Calculated properties

GaAl2P3 in No. 156, -0.8% uniaxial strain parallel to [0001] by r2SCAN → lattice constant a 3.871 Å, lattice constant c 9.387 Å, density 2.953 g/cm³, mean distance to the nearest neighbour 2.357 Å, shortest distance from Al to its first shell of neighbours 2.354 Å, longest distance from Al to its first shell of neighbours 2.365 Å
Y6C3Se2S in No. 12, pressure: 1.5 GPa by r2SCAN → lattice constant a 6.474 Å, lattice constant b 11.21 Å, lattice constant c 6.815 Å, density 5.374 g/cm³, mean distance to the nearest neighbour 2.609 Å, shortest distance from S to its first shell of neighbours 2.847 Å
Mg2Y in No. 139 by r2SCAN → lattice constant a 3.443 Å, lattice constant c 13.13 Å, density 2.934 g/cm³, mean distance to the nearest neighbour 3.189 Å
Sn3Ge5 in R3m by r2SCAN → lattice constant a 4.251 Å, lattice constant c 42.07 Å, density 5.442 g/cm³, mean distance to the nearest neighbour 2.555 Å
ZrTiS4 in No. 164, biaxial ε∥ = -2.25%, (0001) plane by r²SCAN+D3(BJ) → lattice constant a 3.468 Å, lattice constant c 11.60 Å, density 3.673 g/cm³, mean distance to the nearest neighbour 2.476 Å, shortest distance from Ti to its first shell of neighbours 2.431 Å, longest distance from Ti to its first shell of neighbours 2.431 Å
rutile SnO2 in No. 136 by HSE06 → lattice constant a 4.755 Å, lattice constant c 3.188 Å, density 6.942 g/cm³, mean distance to the nearest neighbour 2.059 Å, mean distance from Sn to its 6 nearest neighbours 2.059 Å [experiment: a = 4.737, c = 3.186 Å (rutile, low temperature), density = 6950 kg/m³ (tetragonal, 293 K)]
NaAlSe2 in No. 15 by HSE06 → lattice constant a 8.751 Å, lattice constant b 9.353 Å, lattice constant c 6.229 Å, density 3.370 g/cm³, mean distance to the nearest neighbour 2.536 Å, β of the conventional cell 126.5 °
Zr2S3Te in No. 156, biaxial ε∥ = +0.5%, (0001) plane by r²SCAN+rVV10 → lattice constant a 3.763 Å, lattice constant c 12.23 Å, density 4.499 g/cm³, mean distance to the nearest neighbour 2.625 Å, shortest distance from S to its first shell of neighbours 2.542 Å, longest distance from S to its first shell of neighbours 2.588 Å
BeZnSe2 in R3m, +3% uniaxial strain along [0001] by r2SCAN → lattice constant a 3.808 Å, lattice constant c 19.41 Å, density 4.748 g/cm³, mean distance to the nearest neighbour 2.314 Å, shortest distance from Zn to its first shell of neighbours 2.413 Å, longest distance from Zn to its first shell of neighbours 2.480 Å
Ti5MoCo4 in P4/mmm, +0.75% biaxial strain in the (110) plane by r2SCAN → lattice constant a 3.029 Å, lattice constant c 14.76 Å, density 7.003 g/cm³, mean distance to the nearest neighbour 2.569 Å, shortest distance from Co to its first shell of neighbours 2.526 Å, longest distance from Co to its first shell of neighbours 3.141 Å
Cd3SSe2 in P3m1 by r2SCAN → lattice constant a 4.281 Å, lattice constant c 20.93 Å, density 5.272 g/cm³, mean distance to the nearest neighbour 2.605 Å
NbRh3 in No. 221 by r2SCAN → lattice constant a 3.866 Å, density 11.54 g/cm³, mean distance to the nearest neighbour 2.734 Å, shortest distance from Nb to its first shell of neighbours 2.734 Å, longest distance from Nb to its first shell of neighbours 2.734 Å [experiment: a = 3.865 Å (diffraction)]
VSn2S3Se3 in R3, -1.2% biaxial strain in the (0001) plane by r²SCAN+D3(BJ) → lattice constant a 6.332 Å, lattice constant c 17.70 Å, density 5.039 g/cm³, mean distance to the nearest neighbour 2.466 Å, shortest distance from Se to its first shell of neighbours 2.627 Å, longest distance from Se to its first shell of neighbours 2.637 Å
PtN2O2 in No. 166, pressure: 3 GPa by HSE06+D3 → lattice constant a 3.104 Å, lattice constant c 22.71 Å, density 6.706 g/cm³, mean distance to the nearest neighbour 1.648 Å, shortest distance from Pt to its first shell of neighbours 2.012 Å, longest distance from Pt to its first shell of neighbours 2.012 Å
In2Al2PAs3 in No. 8 by r2SCAN → lattice constant a 13.70 Å, lattice constant b 4.115 Å, lattice constant c 7.153 Å, density 4.513 g/cm³, mean distance to the nearest neighbour 2.471 Å, β of the conventional cell 100.0 °
Cs2H2FCl3 in No. 42, -2.4% uniaxial strain parallel to [100] by r2SCAN → lattice constant a 8.541 Å, lattice constant b 10.04 Å, lattice constant c 10.38 Å, density 2.932 g/cm³, mean distance to the nearest neighbour 1.928 Å, shortest distance from Cs to its first shell of neighbours 3.469 Å
full-Heusler ZrRu2Sn by r2SCAN → lattice constant a 6.434 Å, density 10.28 g/cm³, mean distance to the nearest neighbour 2.786 Å, shortest distance from Zr to its first shell of neighbours 2.786 Å, longest distance from Zr to its first shell of neighbours 2.786 Å
beta-Nb2C by r2SCAN → lattice constant a 5.431 Å, lattice constant c 4.948 Å, density 7.797 g/cm³, mean distance to the nearest neighbour 2.188 Å, mean distance from Nb to its 3 nearest neighbours 2.194 Å [experiment: a = 5.417, c = 4.972 Å (hexagonal); Nb2C (Mo2C type, hexagonal, P63/mmc): density = 7.85 g/cm³ (calculated from the lattice)]
CaMgS2 in No. 166 by r2SCAN → lattice constant a 3.854 Å, lattice constant c 18.88 Å, density 2.635 g/cm³, mean distance to the nearest neighbour 2.688 Å
GeSi3C3Sn in No. 25 by r²SCAN+rVV10 → lattice constant a 3.041 Å, lattice constant b 3.123 Å, lattice constant c 12.82 Å, density 4.250 g/cm³, mean distance to the nearest neighbour 1.981 Å
Mg2GeSe4 in No. 227 by r2SCAN → lattice constant a 10.89 Å, density 4.498 g/cm³, mean distance to the nearest neighbour 2.490 Å, shortest distance from Ge to its first shell of neighbours 2.409 Å, longest distance from Ge to its first shell of neighbours 2.409 Å
Zr2CoNi in No. 11, pressure: 4 GPa by r2SCAN → lattice constant a 5.180 Å, lattice constant b 4.009 Å, lattice constant c 6.416 Å, density 7.863 g/cm³, mean distance to the nearest neighbour 2.607 Å, shortest distance from Zr to its first shell of neighbours 2.595 Å
Ti4IrRh in P4/mmm by r2SCAN → lattice constant a 3.055 Å, lattice constant c 9.788 Å, density 8.846 g/cm³, mean distance to the nearest neighbour 2.679 Å
Cd5Hg2S6Se in No. 44, +2% uniaxial strain parallel to [100] by HSE06 → lattice constant a 4.280 Å, lattice constant b 4.201 Å, lattice constant c 40.87 Å, density 5.580 g/cm³, mean distance to the nearest neighbour 2.566 Å, shortest distance from Se to its first shell of neighbours 2.643 Å